Simulation summary

ScPb₂SbO₆ in P4/mmm, P = 6 GPa
functional: PBE
lattice constant a: 5.710 Å
c-axis lattice parameter: 4.067 Å
ρ: 8.481 g cm⁻³
average nearest-neighbor distance: 2.157 Å
minimum first-shell distance around Sb: 1.951 Å
longest Sb–neighbour distance in the first coordination sphere: 2.033 Å

NbMoN2 in P-6m2, at 10 GPa
functional: r²SCAN
lattice constant a: 2.885 Å
c-axis lattice parameter: 11.23 Å
ρ: 8.898 g cm⁻³
average nearest-neighbor distance: 2.172 Å
minimum first-shell distance around Mo: 2.154 Å
longest Mo–neighbour distance in the first coordination sphere: 2.160 Å

scandium monotelluride in P6₃/mmc
functional: r²SCAN
lattice constant a: 4.137 Å
c-axis lattice parameter: 13.77 Å
ρ: 5.618 g cm⁻³
average nearest-neighbor distance: 2.922 Å
minimum first-shell distance around Te: 2.901 Å
longest Te–neighbour distance in the first coordination sphere: 2.988 Å
expt.: a = 4.097, c = 13.602 Å (293 K, diffraction); ScTe (hexagonal, P63/mmc): density = 5.65 g/cm³ (298 K)

TiMoS₄ in P6̄m2, (0001)-plane biaxial strain: -3%
functional: r²SCAN+D3(BJ)
lattice constant a: 3.146 Å
c-axis lattice parameter: 12.28 Å
ρ: 4.292 g cm⁻³
average nearest-neighbor distance: 2.388 Å
minimum first-shell distance around Ti: 2.381 Å
longest Ti–neighbour distance in the first coordination sphere: 2.381 Å

Ni2OS in P-6m2, at 10 GPa
functional: PBEsol
lattice constant a: 3.050 Å
c-axis lattice parameter: 5.006 Å
ρ: 6.813 g cm⁻³
average nearest-neighbor distance: 2.150 Å
average Ni-site bond length (6 nearest neighbors): 2.161 Å

MnFePt3Ni3 in P-4m2, +3% biaxial strain in the (001) plane
functional: PBE
lattice constant a: 3.861 Å
c-axis lattice parameter: 7.303 Å
ρ: 13.30 g cm⁻³
average nearest-neighbor distance: 2.618 Å
minimum first-shell distance around Mn: 2.729 Å
longest Mn–neighbour distance in the first coordination sphere: 2.739 Å

ZrMoCS in P6̄m2, P6̄m2 atomic arrangement with 100% mixed pairs
functional: PBEsol
lattice constant a: 3.301 Å
c-axis lattice parameter: 11.63 Å
ρ: 6.998 g cm⁻³
average nearest-neighbor distance: 2.295 Å

sodium hexachloroniobate(V), 2D sheet
functional: PBEsol
lattice constant a: 6.489 Å
b-axis lattice constant: 6.856 Å
average nearest-neighbor distance: 2.406 Å
vertical distance between the top and bottom atoms: 9.280 Å

MgSnCd2Se4 in C2/m, at 12 GPa
functional: PBE
lattice constant a: 12.79 Å
b-axis lattice constant: 3.892 Å
c-axis lattice parameter: 6.759 Å
ρ: 6.864 g cm⁻³
average nearest-neighbor distance: 2.706 Å

Fe₂Co₅ in I4/mmm, (001)-plane biaxial strain: -1.5%
functional: LDA
remark: doubtful
lattice constant a: 2.355 Å
c-axis lattice parameter: 24.17 Å
ρ: 10.07 g cm⁻³
average nearest-neighbor distance: 2.355 Å
minimum first-shell distance around Fe: 2.355 Å
longest Fe–neighbour distance in the first coordination sphere: 2.397 Å

LaNi₄Cu in P6̄m2, uniaxially strained by +1.5% along [0001]
functional: PBEsol
lattice constant a: 4.930 Å
c-axis lattice parameter: 3.988 Å
ρ: 8.650 g cm⁻³
average nearest-neighbor distance: 2.513 Å
minimum first-shell distance around Ni: 2.445 Å
longest Ni–neighbour distance in the first coordination sphere: 2.480 Å

TiWN₂ in P4/mmm
functional: PBE
lattice constant a: 3.047 Å
c-axis lattice parameter: 4.281 Å
ρ: 10.85 g cm⁻³
average nearest-neighbor distance: 2.141 Å